Simulation summary

[HSE06] Au4Ag (C2/m), Cd substituting for Au, 1 in 24: density of electronic states g(E) within roughly 0.4 eV on either side of the Fermi level = 0.226 states/eV per atom
[r2SCAN] rhombohedral Hf2Ti3C2N3 (R-3m, no. 166): density of electronic states g(E) within roughly 0.4 eV on either side of the Fermi level = 0.313 states/eV per atom
[r2SCAN+D3(BJ)-ATM+SOC] cubic AlCuGe(110) surface (F-43m, no. 216), 4.1 Å film: density of electronic states g(E) within roughly 0.2 eV on either side of the Fermi level = 0.238 states/eV per atom
[HSE06] orthorhombic IrSbS (Pca21, no. 29): lattice parameter a = 6.042 angstrom, b-axis lattice constant = 6.032 angstrom, cell length c = 6.041 angstrom, D_calc = 10.44 g/cm3, nearest-neighbor distance averaged over all atoms = 2.441 angstrom, closest atom–atom distance = 2.420 angstrom; vs expt.: a = 6.025, b = 6.025, c = 6.025 Å (diffraction, on the paper's own axes); IrSbS (pyrite type, P213): density = 10.45 g/cm³ (298 K, ordered, X-ray density)
[LDA] tetragonal Co3Ta (I4/mmm, no. 139), Ni incorporated on the Co sublattice (NiCo) (site 3 of 3), 1 in 24: density of electronic states g(E) within roughly 0.4 eV on either side of the Fermi level = 1.308 states/eV per atom
[PBEsol] rhombohedral CsO3Cl(11-20) surface (R3m, no. 160), 12.7 Å film: surface energy = 0.14 J/m²
[PBEsol] Zn2GeSiAs4 (I-4): cell volume per atom = 21.9 Å^3/atom
[PBEsol] orthorhombic NbSc2LiN4 (Fmm2, no. 42), P incorporated on the N sublattice (PN) (next to 1 Li, 1 Nb and 4 Sc), 1 in 16: substitution energy E_sub = 3.64 eV
[PET-OMAD-S (machine-learned potential)] tetragonal In2ZnTi9 (P4/mmm, no. 123), neutral vacant Ti site (VTi) (site 4 of 4), 24-atom cell, from the pure elements: formation enthalpy = 1.92 eV
[PBEsol] orthorhombic TiSc3N4 (Cmmm, no. 65), C incorporated on the N sublattice (CN) (next to 5 Sc and 1 Ti), 1 in 16: density of electronic states g(E) within roughly 0.4 eV on either side of the Fermi level = 0.159 states/eV per atom
[PBEsol] tetragonal In2AgNaTe4(100) surface (I-42m, no. 121), 16.0 Å film: ionisation energy = 4.68 eV
[r2SCAN] tetragonal AlInS2(100) surface (I4/mcm, no. 140), 3.9 Å film: surface energy = 0.31 J/m²
[MS-PBEl] orthorhombic SnPd5 (Cmmm, no. 65), neutral Sn-on-Pd antisite defect (SnPd) (site 1 of 3), 36-atom cell, Pd-rich (remark: doubtful: it includes the strain energy of another functional's geometry): formation enthalpy = 1.60 eV
[MACE-MPA-0 (machine-learned potential)] tetragonal Ir2MnTa (P4/mmm, no. 123), Nb incorporated on the Ta sublattice (NbTa), 1 in 8: substitution energy E_sub = 0.35 eV
[HSE06] MoBiF6 (R-3): computed band gap Eg = 3.46 eV
[PBEsol] cubic GaZnAg2Zr12 (Fm-3, no. 202): cell volume per atom = 20.2 Å^3/atom